First-principles data

1. BaLaFe₂O₆ [Fm3̄m], -1% [111] uniaxial strain: SevenNet-l3i5 (machine-learned potential) energy relative to the unstrained structure 0.762 meV/atom, stress along the uniaxial loading direction (positive for tension) -1.944 GPa
2. ordered InP₀.₈₇₅As₀.₁₂₅ [Cm], -1% (010) biaxial strain: r2SCAN meta-GGA hole effective mass (harmonic mean over directions) 0.161 m0, energy relative to the unstrained structure 2.270 meV/atom, mean biaxial stress (tension positive) -1.363 GPa
3. ordered Hf₀.₅Ti₀.₅O₂ [R3̄m]: DFT (PBE) average electron effective mass 1.06 m0
4. Ti4Co7Ge6 [Im-3m]: RPBE computed electronic band gap 0.0 eV
5. Ga₂AlP₃ [I4̄m2]: PET-OMAD-S+D3(BJ) (machine-learned potential) mean atomic volume 20 Å3/atom
6. ordered AlP₀.₄As₀.₆ [R3m], -0.5% (0001) biaxial strain: PET-OMat-S (machine-learned potential) mean atomic volume 22 Å3/atom
7. VO2 [P42/mnm], on the lattice of NbO2: DFT (PBEsol) mean density of states in a window of roughly ±0.2 eV centred on E_F 0.669 states/eV per atom, spin polarisation near the Fermi level 98.67 %, largest atomic spin magnetic moment 1.093 μB
8. CrTe₂, sheet, uniaxial strain ε_xx = -1.6%, x ∥ shortest lattice vector: PET-OMat-S (machine-learned potential) energy relative to the unstrained structure 0.767 meV/atom, uniaxial membrane stress (negative in compression) -0.355 N/m
9. ZnIn₂Se₄ [Fd3̄m]: PBE+D4 mean atomic volume 25 Å3/atom [measured: ZnIn2Se4 (I-4): volume = 26.60 Å³/atom (diffraction)]
10. ordered In₀.₅Ga₁.₅O₃ [R3̄], R3̄ ordering, 50% unlike pairs: DFT (PBEsol) computed electronic band gap 2.0 eV [measured: In0.5Ga1.5O3 (alloy, monoclinic beta-Ga2O3 type (dominant), C2/m): band gap = 4.55 eV (film)]
11. B1 AgF: DFT (PBEsol) average v_F 2.160 10⁵ m/s
12. CoNiO2 [R-3m], -2.4% biaxial strain in the (11-20) plane: DFT (PBE) mean density of states in a window of roughly ±0.2 eV centred on E_F 0.679 states/eV per atom, average v_F 1.101 10⁵ m/s, spin polarisation near the Fermi level -99.95 %, largest atomic spin magnetic moment 2.363 μB, energy relative to the unstrained structure 7.695 meV/atom, mean biaxial stress (tension positive) -4.993 GPa
13. ordered In₀.₅Ga₀.₅Se [R3m]: PET-OMat-S+D3(BJ) (machine-learned potential) (remark: without LO-TO splitting) top zone-centre optical mode 260 cm-1
14. Sr₂PbTi₃O₉ [P4/mmm], at 8 GPa: DFT (PBE) average electron effective mass 0.60 m0
15. NaVO₂ [R3̄m]: rSCAN (remark: not the ground state) largest atomic spin magnetic moment 1.844 μB [measured: NaVO2 (C2/m): ordered moment = 0.98 μB (powder, for V)]
16. Sr₃PdVO₆ [R3̄c]: PBE+U mean atomic volume 14 Å3/atom
17. CdMnS₂ [Cm], ε = +2.4% along [100], all other strain components zero: DFT (PBE) net magnetic moment μ 0.0 μB/atom
18. Ba₂TiPbO₆ [P4/mmm]: SevenNet-0 (machine-learned potential) arithmetic mean of the Voigt and Reuss shear moduli 75.76 GPa, VRH-averaged elastic modulus E 187.3 GPa, elastic tensor component C11 218.1 GPa, elastic tensor component C12 65.19 GPa, elastic tensor component C13 66.54 GPa, elastic tensor component C33 232.4 GPa
19. cubic AlP, +2% biaxial strain parallel to (001), zero out-of-plane strain: DFT (PBEsol) (remark: without LO-TO splitting) top zone-centre optical mode 416 cm-1 [measured: unstrained AlP (F-43m): zone-centre TO phonon = 54.6 meV (300 K)]
20. Ba2SrTi3O9 [Cmmm], +2.4% uniaxial strain along [100], other dimensions held: r2SCAN meta-GGA energy relative to the unstrained structure 6.982 meV/atom, stress along the uniaxial loading direction (positive for tension) 7.735 GPa
21. InGa₃TeSe₃ [P3m1]: PBE+D3(BJ) (remark: without LO-TO splitting) top zone-centre optical mode 289 cm-1
22. CsScCl4 [P42/nmc], -2% biaxial strain in the (001) plane: rev-vdW-DF2 (remark: doubtful) average electron effective mass 2.30 m0
23. CuInC₂O₆ [R3̄], at 1.5 GPa: PBE+U computed electronic band gap 2.0 eV
24. AlB3P4 [P-6m2]: PBE+D3(BJ) mean atomic volume 18 Å3/atom
25. α-WO₃ [P4/nmm]: DFT (PBEsol) (remark: doubtful) average electron effective mass 0.24 m0 [measured: WO3 (P21/c): electron mass = 0.9 m_e (298 K, approximate value)]
26. BVCSn [P3m1]: DFT (PBE) crystal density 5.965 g/cm^3, average nearest-neighbour interatomic distance 2.020 Å, lattice constant a 2.862 Å, unit cell dimension c 7.551 Å, average distance from the B site to its 3 nearest neighbors 1.654 Å
27. YLuSi₂O₇ [C2/m], -0.5% (100) biaxial strain: r²SCAN+rVV10 hole effective mass (harmonic mean over directions) 2.694 m0
28. zincite (ZnO): HSE06@PBE computed electronic band gap 2.6 eV [measured: band gap = 3.2 eV (bulk)]
29. alpha-NiS [P63/mmc]: CHGNet 0.3.0 (machine-learned potential) (remark: without LO-TO splitting) top zone-centre optical mode 127 cm-1 [measured: NiS (R3m): highest zone-centre phonon = 370 cm⁻¹ (Raman)]
30. WS₂ [P6₃/mmc]: GFN1-xTB (tight binding) mean atomic volume 17 Å3/atom [measured: volume = 17.68 Å³/atom (diffraction)]
31. β-NaS [P6₃/mmc], at 6 GPa: DFT (PBEsol) average electron effective mass 0.54 m0
32. AgInSe₂ [R3m]: PET-MAD-S 1.6 (machine-learned potential) mean atomic volume 28 Å3/atom [measured: AgInSe2 (I-42d): volume = 27.27 Å³/atom (diffraction)]